PBEsol predicts that a two-dimensional crystal of GeS (germanium monosulfide) (in-plane uniaxial ε = -0.8%, ⊥ shortest lattice translation) (remark: doubtful) has a length of lattice vector b of 3.977 Å.
r2SCAN gives Cs2PtCl3F3 [#42] a length of lattice vector b of 10.36 Å, a length of lattice vector c of 9.882 Å, a ρ_calc of 4.392 g/cm³ and an average nearest-neighbor distance of 2.399 Å.
PBEsol gives LiAs (lithium monoarsenide) [#19] (at 3 GPa) (remark: doubtful) a length of lattice vector b of 5.893 Å and a length of lattice vector c of 8.685 Å.
rev-vdW-DF2 gives alpha-selenium monobromide (remark: doubtful) a length of lattice vector b of 6.379 Å and a length of lattice vector c of 4.725 Å. As measured, it has a = 14.069, b = 6.744, c = 5.309 Å (diffraction, on the paper's own axes).
PBEsol predicts that LuTaO4 (lutetium tantalate) [#30] (remark: doubtful) has a length of lattice vector b of 4.973 Å and a mean distance between the lutetium site and the 6 closest atoms of 2.204 Å.
PBEsol gives a two-dimensional crystal of Ba3SnO4 (uniaxial strain of +1% parallel to the shortest primitive vector) a length of lattice vector b of 7.880 Å, an average nearest-neighbor distance of 2.321 Å, a thickness between the outermost atoms of 2.225 Å, a min. Sn–1NN distance of 2.134 Å, a maximum distance from Sn to its first-shell neighbors of 2.134 Å and a lateral strain ε_lat (in-plane) of -0.338 %.
rev-vdW-DF2 predicts that MoO3 (molybdenum trioxide) [#63] (-2.4% (010) biaxial strain) (remark: doubtful) has a length of lattice vector b of 15.04 Å.
PBE predicts that Mn4GaAlC4 [#12] (remark: not the ground state; doubtful) has a length of lattice vector b of 5.474 Å.
PBEsol predicts that CrInF5 [#71] has a length of lattice vector b of 6.558 Å.
r2SCAN+D3(BJ) gives orthorhombic SiSe2 [Ibam] (+3% biaxial strain in the (100) plane) (remark: doubtful) a length of lattice vector b of 9.959 Å. In experiments on SiSe2 (Ibam), a = 5.998, b = 9.669, c = 5.851 Å (diffraction, on the paper's own axes).
PBE+D3(BJ) gives Br2Cl3F3 [#8] (remark: doubtful) a length of lattice vector b of 6.629 Å.
PBE+D3(BJ) predicts that LiCH3O3 [#33] (-1% (001) biaxial strain) (remark: doubtful) has a length of lattice vector b of 6.333 Å. When LiCH3O3 (Pna21) is measured, a = 9.989, b = 6.504, c = 4.856 Å (X-ray diffraction, on the paper's own axes).